rhombohedral lithium thioindate (LiInS2) (R3m, No. 160); B3PW91; theoretical bandgap: 2.1 eV; vs experimental value: LiInS2 (orthorhombic, Pna21): band gap = 3.57 eV (direct)
cubic Ca6HfS8 (Fm-3m, No. 225); DD-RSH-CAM; theoretical bandgap: 4.0 eV
monoclinic AuBi3Cu (P2_1/m, No. 11); HSE06; theoretical bandgap: 0.0 eV
Ni6GeSi2 (P-6); PBEsol; theoretical bandgap: 0.0 eV
alpha-germanium telluride, uniaxial [1-100] strain of +1%; HSE06; theoretical bandgap: 0.7 eV; vs experimental value: unstrained GeTe (distorted rock salt, R3m): band gap = 0.6 eV
Pb3SnSe2S2 (C2/m); HSE06; theoretical bandgap: 0.6 eV
RbClF (I4/mmm); HSE06; theoretical bandgap: 4.6 eV
MgTiRhAl (F-43m); HSE06; theoretical bandgap: 1.1 eV
trigonal HfS2Se4Zr2 (P3m1, No. 156), (0001) biaxial strain, ε = +0.75%; GLLB-SC; theoretical bandgap: 1.2 eV
Ag2AsS3 (Imm2); SG4; theoretical bandgap: 0.0 eV
La2PdPt (Amm2), on the lattice of La2PdCu; PBEsol; theoretical bandgap: 0.0 eV
Hg4As5P3 (P1); r2SCAN; theoretical bandgap: 0.9 eV